How well do first-principles methods describe MnP-type PdGe (Pnma)?

Debye temperature
- calculated, DFT-HSE06: 309.6 K
- calculated, DFT-PBEsol: 311.9 K
- calculated, optB88-vdW: 287.4 K
- calculated, DFT-r2SCAN: 314 K
- calculated, PET-OMAD-S (machine-learned potential): 293.8 K
- lab: 299 K (orthorhombic MnP-type, ceramic, calorimetric, low-temperature specific heat fit below 6 K)

Volume
- calculated, DFT-PBE: 16.59 Å³/atom
- calculated, DFT-HSE06: 16 Å³/atom
- calculated, r²SCAN+rVV10: 15.94 Å³/atom
- calculated, WC: 16.15 Å³/atom
- calculated, r²SCANh: 15.96 Å³/atom
- calculated, BEEF-vdW: 16.95 Å³/atom
- calculated, r²SCAN-L: 16.45 Å³/atom
- calculated, SCAN: 15.83 Å³/atom
- calculated, vdW-DF2: 18.83 Å³/atom
- calculated, PBE0: 15.97 Å³/atom
- calculated, DFT (LDA): 15.43 Å³/atom
- calculated, r²SCAN0: 15.74 Å³/atom
- calculated, DFT-PBEsol: 15.82 Å³/atom
- calculated, DFT-r2SCAN: 16.14 Å³/atom
- lab: 15.75 Å³/atom (diffraction)